Calculated properties

InAlS3 (R-3), Zn substituting for Al, 1 in 6 | PBEsol (remark: doubtful: the moment doesn't fit the electron count, so bands are partly filled on this k-mesh) | calculated widest gap in the density of states around EF 0.955 eV | calculated energy gap between occupied and unoccupied states 0.000 eV
rhombohedral ordered In₀.₅Ga₀.₅N (R3m), (112̄0)-oriented surface, 10.1 Å film | PBE (remark: doubtful: it includes the strain energy of another functional's geometry) | surface formation energy 1.3 J m⁻²
monoclinic NaPSe₂ (C2/m), neutral antisite phosphorus on the selenium sublattice (PSe) (4-fold site), 32-atom cell, from the pure elements | PBEsol (remark: doubtful: it includes the strain energy of another functional's geometry) | E_form 1.2 eV
tetragonal hafnium oxide HfO₂ (P4₂/nmc), (100)-oriented surface, 5.3 Å film | PBE (remark: doubtful: it includes the strain energy of another functional's geometry) | surface formation energy 1.6 J m⁻²
rhombohedral ZrNCl (R3̄m), nanosheet, 3 layers | PBE+D3(BJ) | electron affinity (EA) 4.8 eV
B2 CoAl (Pm3̄m), neutral missing aluminum atom (VAl), 32-atom cell, Al-rich | PBE | E_form 3.1 eV
tetragonal Ta-Mo-Co compound TaMoCo₆ (P4/mmm), substitutional rhenium on the molybdenum site (ReMo), 1 in 4 | PBE (remark: doubtful) | total spin magnetic moment of the cell 6.318 μB
trigonal ordered PtSe₁.₅Te₀.₅ (P3m1) | rev-vdW-DF2 | lattice parameter a 3.665 Å | lattice parameter c 11.37 Å
cubic Ti (Fm3̄m), (110)-oriented surface, 14.3 Å film | r2SCAN | average DOS within approximately ±0.2 eV of the Fermi level 1.329 states/eV per atom
orthorhombic K-Au compound K₂Au₃ (Immm) | PET-OMAD-S (machine-learned potential) | average volume per atom 26 Å³ per atom; vs lab value: volume = 27.04 Å³/atom (diffraction)
tetragonal Ni-Ag-In compound NiAgIn₄ (I422), (100)-oriented surface, 10.2 Å film | PBEsol | E_vac − EF 4.0 eV
rhombohedral TiHfCN (R3m), (112̄0)-oriented surface, 9.5 Å film | PBE | E_vac − EF 3.3 eV